DFT results

When Cd2 Cr3 Rh1 Se8 [C2/c] is calculated with DFT-r2SCAN, the atomic volume is 22.4 Å^3/atom.
When LiBa2IO6 [Fm-3m] is calculated with DFT-r2SCAN, the atomic volume is 13.7 Å^3/atom.
When As4 Ca3 Cu1 Pt3 [Pmmm] is calculated with DFT-r2SCAN, the atomic volume is 19.7 Å^3/atom.
We ran vdW-DF3-opt2 on Au4 Ho1 Zn2 [I4/mmm] and found that its atomic volume is 17.9 Å^3/atom.
When Be3 Lu1 Os2 [P6/mmm] is calculated with DFT-r2SCAN, the atomic volume is 13.4 Å^3/atom.
We ran DFT-r2SCAN on Mn4Fe3ZnC2 [Pmmm] and found that its atomic volume is 11.8 Å^3/atom.
When simple cubic Sb is calculated with r²SCAN+rVV10, the atomic volume is 28.9 Å^3/atom. In experiments on Sb (Pm-3m), the volume is 31.55 Å³/atom (diffraction).
We ran r²SCAN+U on Ba2 Fe1 O6 Ta1 [Cmmm] and found that its atomic volume is 13.5 Å^3/atom.
When Ba1 Br1 O2 Tl1 [C2/m] is calculated with DFT-r2SCAN, the atomic volume is 24.3 Å^3/atom.
We ran DFT-PBE on Ba1 Sb1 [P4$_{1}$2$_{1}$2] and found that its atomic volume is 45.7 Å^3/atom.
When Cr1 Na3 O4 [I-42m] is calculated with r²SCAN+rVV10, the atomic volume is 14.3 Å^3/atom.
We ran DFT-PBE on MgTi10H8 [I4/mmm] and found that its atomic volume is 10.8 Å^3/atom.
We ran DFT-r2SCAN on Cs2NiAs2 [Cmcm] and found that its atomic volume is 34.1 Å^3/atom.
We ran DFT-PBE on low cristobalite (SiO$_{2}$) and found that its atomic volume is 15.3 Å^3/atom. As measured, SiO2 (P41212) has a volume of 14.40 Å³/atom (338 K, diffraction).
We ran DFT-r2SCAN on Ge1 Tc2 V1 [Fm-3m] and found that its atomic volume is 13.7 Å^3/atom.
When Zn(OH)2·H2O [Fdd2] is calculated with r²SCAN+rVV10, the atomic volume is 8.8 Å^3/atom.
We ran DFT-PBE on Ga1 Pd3 [Cmcm] and found that its atomic volume is 15.1 Å^3/atom.
When Ga2 S2 Se1 [Imm2] is calculated with r²SCAN+D4, the atomic volume is 22.5 Å^3/atom.
When MnCO3 [P2/c] is calculated with r²SCAN+U, the atomic volume is 10.7 Å^3/atom. Experiment gives MnCO3 (R-3c) a volume of 10.29 Å³/atom (295 K, diffraction).
When Br9 Tl3 W2 [P-3m1] is calculated with r²SCAN+rVV10, the atomic volume is 29.9 Å^3/atom.
We ran DFT-r2SCAN on Ge2 In1 Yb2 [P4/mbm] and found that its atomic volume is 22.6 Å^3/atom. In experiments on it, the volume is 22.30 Å³/atom (120 K, diffraction).
When Ca1 Cl6 Mn2 [C2/m] is calculated with r²SCAN+rVV10, the atomic volume is 24.1 Å^3/atom.
When Cr5 K4 S3 Se7 [Cm] is calculated with DFT-r2SCAN, the atomic volume is 23.3 Å^3/atom.
We ran DFT-r2SCAN on ThZnAs2 [I4/mcm] and found that its atomic volume is 21.5 Å^3/atom.